First-principles data

Within PBE+D3(BJ), a 2D slab of Bi$_{3}$SbTe$_{6}$ [Cm] (thickness 1 layer) is found to have a formation enthalpy of -0.1 eV/atom.
Within r2SCAN+D4+SOC, Zn$_{6}$P$_{3}$BrCl$_{2}$ [P31m] is found to have a formation enthalpy of -0.6 eV/atom.
Within revPBE+D3(BJ), magnesium germanium diphosphide [I$\bar{4}$2d] is found to have a formation enthalpy of -0.3 eV/atom.
A 2D slab of ordered FePS$_{1.5}$Se$_{1.5}$ [Cm] (thickness 1 layer) was studied in PET-OMat-S (machine-learned potential) (remark: doubtful: it includes the strain energy of another functional's geometry), where its formation enthalpy equals -0.2 eV/atom.
Bi$_{2}$Te$_{2}$Se [R$\bar{3}$m] was studied in MACE-MPA-0 (machine-learned potential) (remark: doubtful: it includes the strain energy of another functional's geometry), where its formation enthalpy equals -0.3 eV/atom. In the lab, Bi2Te2Se (R-3m) shows a formation enthalpy of -102 kJ/mol, or -0.211 eV per atom (at 298 K, by electromotive force measurements).
W$_{2}$CO [P3m1] was studied in DFT (PBE) (remark: doubtful: it includes the strain energy of another functional's geometry), where its formation enthalpy equals -0.2 eV/atom.
In$_{5}$AlN$_{6}$ [P31m] was studied in PET-OMAD-S (machine-learned potential), where its formation enthalpy equals -0.2 eV/atom.
Within r2SCAN+rVV10, PdNiInSb [Pmn2$_{1}$] (remark: doubtful: it includes the strain energy of another functional's geometry) is found to have a formation enthalpy of -0.3 eV/atom.
Within rev-vdW-DF2, NbWMo$_{2}$S$_{8}$ [Pmm2] is found to have a formation enthalpy of -1.1 eV/atom.
Within DFT (PBE), ordered PbS$_{0.2}$Se$_{0.8}$ [Immm] is found to have a formation enthalpy of -0.6 eV/atom.
Within PET-MAD-S 1.6 (machine-learned potential), ordered Zr$_{0.5}$Hf$_{0.5}$Br$_{2}$Cl [C2/m] (remark: doubtful: it includes the strain energy of another functional's geometry) is found to have a formation enthalpy of -1.8 eV/atom.
MnCoS$_{2}$ [R$\bar{3}$m] was studied in DFT (PBE), where its formation enthalpy equals -0.3 eV/atom.
ordered PbBiFeZr$_{0.5}$Ti$_{0.5}$O$_{6}$ [C2] was studied in r2SCAN meta-GGA (remark: not the ground state), where its formation enthalpy equals -2.0 eV/atom.
PdHg$_{2}$Al [Pm] was studied in r2SCAN meta-GGA (remark: doubtful: it includes the strain energy of another functional's geometry), where its formation enthalpy equals -0.2 eV/atom.
WMoIrCo$_{4}$Cu [Pm] was studied in DFT-LDA (remark: doubtful: it includes the strain energy of another functional's geometry), where its formation enthalpy equals -0.1 eV/atom.
Within PET-OMat-S (machine-learned potential), Ta$_{2}$WPtSi$_{3}$Ge [Pm] is found to have a formation enthalpy of -0.2 eV/atom.
FeTeSe [Pmn21] was studied in LAK (remark: doubtful: it includes the strain energy of another functional's geometry), where its formation enthalpy equals 0.1 eV/atom.
Sc2In2Al3GaO12 [R3] was studied in DFT (PBE), where its formation enthalpy equals -2.6 eV/atom.
Within PET-MAD-S 1.6 (machine-learned potential), a sheet of ZrSe2 [P63/mmc] (1 layer) (remark: doubtful: it includes the strain energy of another functional's geometry) is found to have a formation enthalpy of -1.4 eV/atom.
TiMoCo [Ima2] was studied in MACE-MPA-0 (machine-learned potential), where its formation enthalpy equals -0.2 eV/atom.
SnSi$_{5}$ [Amm2] was studied in PET-MAD-S 1.6 (machine-learned potential), where its formation enthalpy equals 0.1 eV/atom.
Within SevenNet-l3i5+D3(BJ) (machine-learned potential), In$_{2}$NCl [Pmn2$_{1}$] (remark: doubtful: it relaxed to a cell whose proportions differ from the given one's by over 8%) is found to have a formation enthalpy of -0.1 eV/atom.
La$_{4}$Sc$_{3}$InO$_{12}$ [P$\bar{1}$] was studied in DFT (PBE) (remark: doubtful: it includes the strain energy of another functional's geometry), where its formation enthalpy equals -3.3 eV/atom.
epsilon-Au$_{3}$In was studied in vdW-DF-cx (remark: doubtful: it includes the strain energy of another functional's geometry), where its formation enthalpy equals -0.1 eV/atom.